Simulation summary

HSE06@PBE predicts that the (0001) facet of alpha-quartz GeO<sub>2</sub> (11.2 Å film) has a calculated band gap E<sub>g</sub> of 5.0 eV. Measurements on bulk GeO2 (hexagonal, quartz type, P3121) find a band gap of 6.6 eV.

DFT (PBEsol) gives the (11-20) facet of w-BN (P6<sub>3</sub>mc) (3.8 Å film) (remark: doubtful: it includes the strain energy of another functional's geometry) a surface formation energy of 2.8 J m⁻².

PBE+D3(BJ) gives MoSe<sub>4</sub>W (Pmmn) an enthalpy of formation of -0.6 eV per atom.

PBE+D3 gives the (11-20) facet of AlGaInSb<sub>3</sub> (P3m1) (8.9 Å film) (remark: doubtful: it includes the strain energy of another functional's geometry) a surface formation energy of 0.6 J m⁻².

SevenNet-0 (machine-learned potential) gives the (010) facet of Cu<sub>3</sub>In<sub>2</sub>O<sub>6</sub>Sc (C2/m) (9.8 Å film) a surface formation energy of 0.7 J m⁻².

DFT (PBEsol) predicts that the (110) facet of Ga<sub>2</sub>N<sub>5</sub>Sc<sub>3</sub> (I4/mmm) (6.6 Å film) has a surface formation energy of 1.1 J m⁻².

rev-vdW-DF2 predicts that a 2D sheet of Ge<sub>4</sub>S<sub>2</sub>SeTe (Pm) (2 layers) (remark: doubtful) has an ionization potential of 4.2 eV.

DFT (PBEsol) predicts that a neutral vacant selenium site in CuSe<sub>2</sub> (Pa-3) (24-atom cell) has an electronic density of states near the Fermi level (within about 0.4 eV) of 0.567 states/eV per atom.

PET-OMat-S (machine-learned potential) predicts that Sr2SbVO6 (Fm-3m) has a Poisson's ratio (Voigt–Reuss–Hill average) of 0.312, a longitudinal sound speed in the polycrystalline material of 6.483 km s⁻¹, a speed of sound (shear waves, polycrystal) of 3.387 km s⁻¹ and a Debye temperature derived from elastic moduli of 479.3 K.

r2SCAN meta-GGA predicts that a neutral Si vacancy (next to 2 Mo, 5 Si and 3 W) in W3MoSi8 (Pmmm) (24-atom cell) has an electronic density of states near the Fermi level (within about 0.4 eV) of 0.354 states/eV per atom.

PET-OMat-S (machine-learned potential) predicts that SeTe<sub>2</sub>Y<sub>2</sub> (Amm2) has a bulk modulus B<sub>0</sub> of 44 GPa.

DFT (PBE) predicts that a neutral vacant niobium site (3-fold site) in ζ-C<sub>3</sub>Nb<sub>4</sub> (28-atom cell, Nb-rich) (remark: doubtful: it includes the strain energy of another functional's geometry) has a formation enthalpy of 3.8 eV.

DFT (PBEsol) gives full-Heusler Fe<sub>2</sub>SnTi a calculated band gap E<sub>g</sub> of 0.0 eV.

HSE06@PBE gives the (100) surface of β-Ga2O3 (C2/m) (17.9 Å film) an electron affinity (EA) of 4.4 eV. Measurements on the (100) surface of Ga2O3 (C2/m) find an electron affinity of 4 eV (single crystal, (100) face, photoemission spectroscopy).

r2SCAN meta-GGA predicts that the (100) facet of Cu<sub>2</sub>NbTi (P2/m) (14.4 Å film) (remark: doubtful: it includes the strain energy of another functional's geometry) has a surface formation energy of 2.2 J m⁻².

revTPSS gives WMoS2O2 (Cmmm) (remark: doubtful: it includes the strain energy of another functional's geometry) a ΔE<sub>mix</sub> vs. Cmmm WMoO<sub>4</sub> and Cmmm WMoS<sub>4</sub> of 124.7 meV per atom.

r2SCAN+D3(BJ) gives the (010) facet of AsGaIn<sub>2</sub>P<sub>2</sub> (Cc) (6.2 Å film) an electron affinity (EA) of 4.7 eV.

DFT (PBEsol) predicts that a neutral vacant silicon site (next to 3 Pt, 5 Re and 1 Ru) in PtRe<sub>2</sub>RuSi<sub>2</sub> (Pmn2<sub>1</sub>) (24-atom cell, from the pure elements) has a formation enthalpy of 2.7 eV.

PBE+D3(BJ) predicts that alpha-Br<sub>3</sub>Ti has a lattice constant a of 6.297 Å and a cell length c of 18.58 Å. As measured, it has a = 6.459 Å (BiI3 type).

r2SCAN meta-GGA gives As<sub>2</sub>Ga<sub>3</sub>P (Imm2) a calculated band gap E<sub>g</sub> of 1.4 eV.

r2SCAN meta-GGA gives As<sub>5</sub>In<sub>6</sub>Sb (P3m1) a lattice constant a of 4.360 Å and a cell length c of 21.59 Å.

r2SCAN meta-GGA gives a neutral Hf vacancy in Zr2HfSiO8 (Cmmm) (48-atom cell) a net magnetic moment of the simulation cell (spin only) of 4 μ_B and a maximum site-projected spin moment of 0.572 μ_B.

DFT (PBEsol) predicts that the (100) facet of KNi<sub>2</sub>Se<sub>2</sub> (I4/mmm) (3.9 Å film) has an electronic density of states near the Fermi level (within about 0.2 eV) of 0.784 states/eV per atom.

HSE06 hybrid DFT predicts that Pb2SSe (R-3m) has a calculated band gap E<sub>g</sub> of 0.7 eV. Experimentally, PbS0.5Se0.5 (alloy, Fm-3m) has a band gap of 0.33 eV (300 K).